Task: estimate the HISS result for Pb3BiV3O12 (space group Cc) (on the r2SCAN structure).
Answer: theoretical direct band gap 4.27 eV

Q: What does HISS give for Cs2SnP2Se6 (space group P21/c) (on the r2SCAN+rVV10 structure)?
A: The theoretical direct band gap is 3.04 eV.
As measured, it has a band gap of 2.06 eV (monoclinic).

Task: estimate the DD-RSH-CAM with spin-orbit coupling result for ZnIn2Te4 (space group I-4) (on the r2SCAN+rVV10 structure).
Answer: theoretical direct band gap 1.67 eV
As measured, ZnIn2Te4 (I-4) has a smallest direct gap of 1.87 eV (reflectivity).

Q: What does PBE0 give for wurtzite-stannite copper cadmium germanium sulfide (space group Pmn21)?
A: The theoretical direct band gap is 2.39 eV.
In experiments on Cu2CdGeS4 (Pmn21), the band gap is 2.05 eV (orthorhombic wurtzite-like, quoted from earlier experiment).

Task: estimate the PBE0 result for Ba4Ge3S9Cl2 (space group P63) (on the r2SCAN+rVV10 structure).
Answer: theoretical direct band gap 4.53 eV
In the lab, it shows a band gap of 2.91 eV (hexagonal).

Task: estimate the DFT (r2SCAN) result for K2CuIn3Se6 (space group C2/c).
Answer: theoretical direct band gap 1.10 eV

Q: What does r²SCANh give for K2FeGe3Se8 (space group P21)?
A: The theoretical direct band gap is 2.02 eV.
As measured, it has a band gap of 1.95 eV (monoclinic).

Task: estimate the hybrid DFT (HSE06) result for BiCdO2Cl (space group P21/m).
Answer: theoretical direct band gap 4.30 eV

Q: What does G0W0 from PBE give for spinel cadmium indium oxide (on the r2SCAN structure)?
A: The theoretical direct band gap is 2.48 eV.

Q: What does DFT (PBE) give for KAg2PS4 (space group I-42m)?
A: The theoretical direct band gap is 2.01 eV.

Task: estimate the hybrid DFT (HSE06) result for potassium metaborate (space group R-3c).
Answer: theoretical direct band gap 5.87 eV

Task: estimate the HSEsol result for tungsten(IV) chloride (space group C2/m).
Answer: theoretical direct band gap 1.34 eV

Task: estimate the r²SCAN0 result for szomolnokite (FeSO4·H2O) (space group C2/c).
Answer: theoretical direct band gap 5.74 eV

Task: estimate the G0W0 from r²SCAN result for RuIn3 (space group P42/mnm) (on the r2SCAN structure).
Answer: theoretical direct band gap 0.90 eV

Task: estimate the PBE+U result for bismuth tungsten oxide (space group Pca21).
Answer: theoretical direct band gap 2.58 eV

Q: What does HLE17 give for SrCu2O2 (space group I41/amd) (on the r2SCAN structure)?
A: The theoretical direct band gap is 2.31 eV.
When it is measured, the optical gap is 3.34 eV (at an unstated temperature, by spectroscopic ellipsometry, on a polycrystal).

Task: estimate the hybrid DFT (HSE06) result for Tm2ZnS4 (space group Pnma) (on the r2SCAN structure) (remark: 4f levels left out).
Answer: theoretical direct band gap 3.37 eV
As measured, it has a band gap of 3.6 eV (olivine type).

Task: estimate the LAK result for wakefieldite (yttrium vanadate) (on the r2SCAN structure).
Answer: theoretical direct band gap 3.45 eV
Experimentally, it has a band gap of 3.8 eV (zircon, single crystal, optical absorption and reflectance).

Task: estimate the B3LYP result for tetragonal thallium indium selenide (space group I4/mcm).
Answer: theoretical direct band gap 1.89 eV
In experiments on it, the smallest direct gap is 1.36 eV (TlSe type, single crystal, forbidden direct transition fit, optical absorption).

Task: estimate the SCAN result for monoclinic hafnium(IV) oxide (space group P21/c).
Answer: theoretical direct band gap 4.51 eV
In the lab, it shows a smallest direct gap of 5.61 eV (monoclinic, powder, 300 K, diffuse reflectance).

Task: estimate the B3LYP result for KV2O4(IO3)3 (space group Ima2) (on the r2SCAN structure).
Answer: theoretical direct band gap 3.16 eV

Q: What does HSE06 with spin-orbit coupling give for Sr2Si5N8 (space group Pmn21) (on the r2SCAN structure)?
A: The theoretical direct band gap is 4.50 eV.
Experimentally, it has an optical gap of 4.4 eV (approximate, reflection spectrum).

Task: estimate the r²SCANh result for BaCu2GeS4 (space group P3121) (on the r2SCAN structure).
Answer: theoretical direct band gap 2.18 eV
In the lab, it shows a band gap of 2.47 eV (powder).

Task: estimate the DD-RSH-CAM with spin-orbit coupling result for Zn2MoO4(SeO3) (space group P21) (on the r2SCAN structure).
Answer: theoretical direct band gap 6.91 eV